At the LAK level, Cr1 Mo2 W1 (F-43m) (-0.75% biaxial strain in the (001) plane) shows an atomic volume of 15.0 Å3/atom.
At the mBEEF level, Au2 Rh1 Sc1 (P4/mmm) (-1.5% uniaxial strain along [110]) shows an atomic volume of 16.1 Å3/atom.
At the HSE12s+SOC level, MnP-type PtGe (Pnma) (-1.5% biaxial strain in the (100) plane) shows an atomic volume of 15.9 Å3/atom. As measured, unstrained PtGe (Pnma) has a volume of 16.08 Å³/atom (diffraction).
At the r2SCAN meta-GGA level, tetragonal SrHfO3 (+1.5% biaxial strain in the (100) plane) shows an atomic volume of 13.9 Å3/atom.
At the r2SCAN meta-GGA level, Ga2 O5 Zn2 (R3m) (-3% biaxial strain in the (10-10) plane) shows an atomic volume of 10.6 Å3/atom.
At the DFT (PBEsol) level, Pd2 Sc1 Si2 (I4/mmm) shows an atomic volume of 15.7 Å3/atom.
According to vdW-DF-cx, LiNbO3 (P4mm) has an atomic volume of 12.5 Å3/atom. When LiNbO3 (R3c) is measured, the volume is 10.62 Å³/atom (293 K, diffraction).
At the DFT-LDA level, ZrNbMo2Ge2 (P4mm) shows an atomic volume of 16.2 Å3/atom.
According to SevenNet-0 (machine-learned potential), In1 O4 W1 (P21/c) (-3.6% uniaxial strain along [100]) has an atomic volume of 12.6 Å3/atom.
According to MACE-MPA-0 (machine-learned potential), Co2 Ge2 Yb1 (I4/mmm) has an atomic volume of 16.0 Å3/atom.
At the PET-MAD-S 1.6+D3(BJ) (machine-learned potential) level, zinc-blende InSb (F-43m) shows an atomic volume of 34.4 Å3/atom. In the lab, it shows a volume of 33.98 Å³/atom (diffraction).
At the r2SCAN meta-GGA level, In3 Ru6 Ta2 Zr1 (Cmmm) shows an atomic volume of 16.3 Å3/atom.